Computed values

| crystal | space group | system | theory | remark | result | lab value |
|---|---|---|---|---|---|---|
| Ti2PS2 | R-3m | two-dimensional crystal, 2 monolayers | HSE06+D3(BJ) | - | calculated band-gap energy 0.0 eV | - |
| NiAs-type nickel polonide | - | neutral Po vacancy, Ni-rich limit, 32-atom supercell | r2SCAN+rVV10 | - | formation enthalpy 1.9 eV | - |
| SnGeTe | P21/m | - | MACE-MPA-0 (machine-learned potential) | doubtful: it includes the strain energy of another functional's geometry | excess enthalpy over a mechanical mixture of Cmcm Sn2Te and Cmcm Ge2Te 58.90 meV per atom | - |
| barium digermanide | P4332 | - | PET-OMAD-S (machine-learned potential) | - | atomic volume 27 A^3/atom | BaGe2 (I41/amd): volume = 27.93 Å³/atom (diffraction) |
| Ta7PbW8 | C2/m | far configuration | r2SCAN meta-GGA | - | minimum Pb–Pb separation 5.379 angstrom | - |
| YNbSn | P4/nmm | neutral Nb antisite on the Y site, 24 atoms per supercell | r2SCAN meta-GGA | - | average outward relaxation of the first-neighbor shell around the defect -0.037 angstrom; largest atomic shift in the host crystal 0.056 angstrom | - |
| cubic cesium manganese chloride | - | Bi replacing Mn, 1 out of 8 | MS-B86bl | - | calculated maximum gap around the Fermi energy 1.896 eV; calculated electronic gap between occupied and empty levels 0.000 eV | - |
| ordered Rb0.5K0.5Cl | Fm-3m | - | DFT (PBEsol) | - | enthalpy of formation -2.0 eV/atom | - |